Computed values

r2SCAN gives monoclinic Bi2Cd9Mg6Se13 [Cm, monoclinic] (mid pair) a cell length a of 13.89 Å, a b-axis length of 13.13 Å, a unit cell dimension c of 10.39 Å and a shortest Bi···Bi pair distance d_min of 6.125 Å.

r2SCAN+D3(BJ) predicts that the I_Te defect (3-fold site) in rhombohedral In3Te4 [R-3m, rhombohedral] (1 out of 16) has a cell length a of 4.292 Å, a unit cell dimension c of 41.10 Å, a mean dopant–neighbour distance over the 3 closest atoms of 3.068 Å and a ΔV/V (per-atom volumes) of 0.951 %.

r2SCAN predicts that tetragonal yttrium dicarbide [I4/mmm, tetragonal] has a cell length a of 3.675 Å and a unit cell dimension c of 6.187 Å. Measurements on YC2 (I4/mmm) find a = 3.664, c = 6.169 Å (diffraction).

r2SCAN gives CsCl-type RuSi [Pm-3m] a cell length a of 2.914 Å. As measured, RuSi (Pm-3m) has a = 2.9 Å (α, CsCl type).

r2SCAN predicts that the Si_Ga defect (site 2 of 3) in monoclinic ordered In0.5Ga0.5N [Pm, monoclinic] (1 out of 6) has a cell length a of 5.832 Å, a b-axis length of 3.332 Å, a unit cell dimension c of 8.215 Å, a mean dopant–neighbour distance over the 4 closest atoms of 1.798 Å and a ΔV/V (per-atom volumes) of -0.926 %.

r2SCAN gives the N_O defect (site 1 of 2) in rhombohedral TaFeNi2O6 [R3, rhombohedral] (1 out of 24) a cell length a of 5.063 Å, a unit cell dimension c of 13.96 Å, a mean dopant–neighbour distance over the 4 closest atoms of 1.975 Å and a ΔV/V (per-atom volumes) of -0.503 %.

r2SCAN gives orthorhombic Ru5MnLa3Sb6 [Cmm2, orthorhombic] (dopants close together) a cell length a of 6.480 Å, a b-axis length of 19.52 Å, a unit cell dimension c of 10.43 Å and a shortest Mn···Mn pair distance d_min of 4.107 Å.

r2SCAN predicts that SrCa2Au [P4/mmm] has a cell length a of 3.757 Å and a unit cell dimension c of 9.835 Å.

r2SCAN gives Ti2TaGe2 [P4/mbm] a cell length a of 6.799 Å and a unit cell dimension c of 3.464 Å.

r2SCAN gives the Sb_Zr defect (site 2 of 2) in monoclinic Zr3Mg2O8 [C2/m, monoclinic] (1 out of 6) a cell length a of 9.999 Å, a b-axis length of 6.280 Å, a unit cell dimension c of 5.472 Å, a mean dopant–neighbour distance over the 6 closest atoms of 2.120 Å and a ΔV/V (per-atom volumes) of 0.409 %.

HSE06 gives Ga substituting for B in LiSrBO3 [P21/c] (1 in 4) a cell length a of 6.838 Å, a b-axis length of 6.651 Å, a unit cell dimension c of 8.181 Å, a mean dopant–neighbour distance over the 3 closest atoms of 1.758 Å and a ΔV/V (per-atom volumes) of 7.124 %.

PBEsol gives the Ge_In defect (site 1 of 2) in triclinic InPd3As [P1, triclinic] (1 out of 6) a cell length a of 4.162 Å, a b-axis length of 5.596 Å, a unit cell dimension c of 7.468 Å, a mean dopant–neighbour distance over the 11 closest atoms of 2.802 Å and a ΔV/V (per-atom volumes) of -0.665 %.

r2SCAN predicts that Se substituting for C in Cr4AuGaC2 [P-6m2] (1 in 8) (remark: doubtful) has a cell length a of 3.014 Å, a unit cell dimension c of 12.80 Å, a mean dopant–neighbour distance over the 6 closest atoms of 2.326 Å and a ΔV/V (per-atom volumes) of 11.18 %.

HSE06 gives monoclinic Ca5SrO6 [C2/m, monoclinic] a cell length a of 5.967 Å, a b-axis length of 10.34 Å, a unit cell dimension c of 5.963 Å, a crystal density of 3.677 g/cm3, an average nearest-neighbor distance ⟨dNN⟩ of 2.385 Å and a β (conventional cell) of 109.5 deg.

r2SCAN gives tetragonal Al5Co4Rh [P4/mmm, tetragonal] a cell length a of 2.860 Å and a unit cell dimension c of 14.27 Å.

r2SCAN gives trigonal RhY6Te2 [P31m, trigonal] a cell length a of 8.369 Å and a unit cell dimension c of 4.011 Å.